| Crystal | Symmetry | System | observed | Functional | Remark | Result |
|---|---|---|---|---|---|---|
| rhombohedral SnGeSeTe | R3m, no. 160 | neutral V_Te defect, 28-atom cell, from the pure elements | - | GGA-PBE | doubtful | formation energy E_f 2.09 eV |
| tetragonal Sn₃MgO₄ | I4mm, no. 107 | neutral V_O defect, 32-atom cell, from the pure elements | - | DFT-LDA | - | formation energy E_f 4.54 eV |
| L12 Ni3Pd | Pm-3m | (111) surface, 8.4 Å film | - | WC | - | magnetic moment per atom 0.62 μB/atom |
| trigonal AlIn₂SbAs₂ | P3m1, no. 156 | (11-20) surface plane, 4.4 Å film | - | GGA-PBE | - | ionization potential 5.18 eV |
| Sc2Ti2O7 | C2/m | - | - | DFT-LDA | - | V/N 12.6 A^3/atom |
| hexagonal magnesium sulfide | P6₃mc, no. 186 | - | MgS (Fm-3m): volume = 17.61 Å³/atom (diffraction) | PET-OMat-S (machine-learned potential) | - | V/N 23.1 A^3/atom |
| orthorhombic AlIn₂PSb₂ | Imm2, no. 44 | (010) surface plane, 6.6 Å film | - | GGA-PBE | - | vacuum work function 4.59 eV |
| trigonal SnZrS₂Se₂ | P3m1, no. 156 | Ga_Sn defect, 1 in 4 | - | MACE-MPA-0+D3(BJ) (machine-learned potential) | - | energy of substitution 0.18 eV |
| cubic AlB₃P₄ | P-43m, no. 215 | - | - | AM05 | - | V/N 13.9 A^3/atom |
| monoclinic AlB₂N₃ | Cc, no. 9 | (010) surface plane, 12.1 Å film | - | DFT-LDA | - | electron affinity χ 3.13 eV |
| hexagonal cadmium telluride | - | neutral V_Te defect, 36-atom cell, Te-rich | - | GGA-PBEsol | - | formation energy E_f 2.62 eV |
| orthorhombic TaInO₂S₂ | Cmmm, no. 65 | (100) surface plane, 6.8 Å film | - | GGA-PBE | - | mean nearest-neighbour (NN) spacing 2.077 Å; slab thickness d between the centres of the outermost atoms 6.611 Å; minimum atomic pair distance r_min 1.805 Å |